Crystal & Symmetry & System & Theory & Result & experimental value \\
\hline
BaCdPoO & P63mc & - & r²SCAN+rVV10 & average Bader volume of Ba 28.5 Å3; average Bader volume of Cd 23.1 Å3; average Bader volume of Po 45.0 Å3; average Bader volume of O 19.5 Å3 & - \\
CsEuMgTe₃ & Cmcm & 151Eu Mössbauer spectrum & r²SCAN+rVV10 & Eu isomer shift relative to EuF₃ -5.7 mm/s; Eu quadrupole interaction eQV_zz 2.43 mm/s; electric field gradient V_zz at Eu 1.93 ×10²¹ V/m²; η_Q(Eu) 0.89 & - \\
Ba3Au2Al7 & R-3m & - & r²SCAN & V/N 23.6 A^3/atom & - \\
Ba₆IrPdAg₂ & R3 & - & r²SCAN & Fermi-level DOS including spin-orbit effects 0.72 per eV per atom & - \\
cobalt monoboride & I4₁/amd & - & r²SCAN & V/N 7.7 A^3/atom & CoB (Pnma): volume = 7.86 Å³/atom (diffraction) \\
U₂Cu₂As₃O & P4/nmm & - & r²SCAN & 6d-projected local density of states at the Fermi level per eV per uranium atom 0.17; 5f-projected local density of states at the Fermi level per eV per uranium atom 1.37; 3d-projected local density of states at the Fermi level per eV per copper atom 0.067; 4s-projected local density of states at the Fermi level per eV per arsenic atom 0.009; 4p-projected local density of states at the Fermi level per eV per arsenic atom 0.16; 2p-projected local density of states at the Fermi level per eV per oxygen atom 0.021 & - \\
Pt6Zn5Al & Immm & - & r²SCAN & K_0 200 GPa & - \\
titanium tin carbide & R3̄m & - & r²SCAN & calculated band-gap energy 0.00 eV & - \\
Y₂ZnNiO₆ & R3̄ & - & r²SCAN+U shifted to the HSE06 gap & n(E ⊥ c) at 589 nm 2.86; refractive index n in the crystallographic c direction at λ = 589 nm 2.83 & - \\
AgIn4Bi & C2/m & - & r²SCAN & mean net atomic charge of Ag from Bader analysis -0.38 e; mean net atomic charge of In from Bader analysis 0.18 e; mean net atomic charge of Bi from Bader analysis -0.34 e & - \\
CeZnGeH & P3m1 & - & r²SCAN & electric field gradient V_zz at Zn 3.37 ×10²¹ V/m²; η_Q(Zn) 0.00; modulus of the zinc nuclear quadrupole coupling e²Qq/h 9.93 MHz; highest ν_NQR(Zn) 2.98 MHz; electric field gradient V_zz at Ge -2.72 ×10²¹ V/m²; η_Q(Ge) 0.01 & - \\
double perovskite Ca₃ReO₆ & - & - & r²SCAN & elastic constant C46 0.1 GPa & - \\
CePaO₄ & R3̄m & - & r²SCAN & calculated band-gap energy 0.17 eV & - \\
VNi₂Cu & P4/mmm & - & r²SCAN & D(E_F) 0.93 per eV per atom & - \\
LaNpO₂I₂ & P4mm & - & r²SCAN+rVV10 & hole effective mass in the ab plane 18 mₑ & - \\
IrV3O9 & C2/c & - & HSE & calculated min. direct gap 1.70 eV; calculated E_g^SOC 1.58 eV & - \\